Simulation summary

cubic AgZn4Al (F-43m, no. 216) was studied in DFT (r2SCAN), where its volume equals 15.1 Å^3/atom. Within r2SCAN+rVV10, rhombohedral Y8GaTe4Se3 (R-3m, no. 166) is found to have a volume of 26.6 Å^3/atom. Within r2SCAN+rVV10, trigonal CsAgSnCl6 (P312, no. 149) is found to have a volume of 33.4 Å^3/atom. Within DFT (r2SCAN), CeB12H12 (P31c) is found to have a volume of 9.7 Å^3/atom. Within DFT (r2SCAN), rhombohedral CaY (R-3m, no. 166) is found to have a volume of 37.4 Å^3/atom. orthorhombic KGa (Pnma, no. 62) was studied in DFT (r2SCAN), where its volume equals 35.9 Å^3/atom. Within DFT (r2SCAN), tetragonal Mn2TaGa (P4/mmm, no. 123) is found to have a volume of 14.4 Å^3/atom. hexagonal La3NiAl3Si2 (P-62m, no. 189) was studied in DFT (r2SCAN), where its volume equals 21.8 Å^3/atom. Within r2SCAN+U, Rb2AgCu2F7 (I4/mmm) is found to have a volume of 14.9 Å^3/atom. orthorhombic Sc3Zr13 (Amm2, no. 38) was studied in DFT (r2SCAN), where its volume equals 23.5 Å^3/atom. tetragonal Ba5Ca4 (I4/mmm, no. 139) was studied in DFT (r2SCAN), where its volume equals 55.7 Å^3/atom. Cu3Al2(SeO3)6 (P21/c) was studied in DFT (r2SCAN), where its volume equals 12.8 Å^3/atom. Within DFT (r2SCAN), rhombohedral Sr2Au6GaSi (R-3m, no. 166) is found to have a volume of 22.8 Å^3/atom. Within r2SCAN+rVV10, orthorhombic Cs3Br2F (Cmcm, no. 63) is found to have a volume of 38.8 Å^3/atom. triclinic C16H12Cl2O4 (P-1, no. 2) was studied in r2SCAN+rVV10, where its volume equals 10.5 Å^3/atom. triclinic Si2C2H3Cl5 (P-1, no. 2) was studied in r2SCAN+rVV10, where its volume equals 18.4 Å^3/atom. Experiment gives it a volume of 18.94 Å³/atom (293 K, diffraction).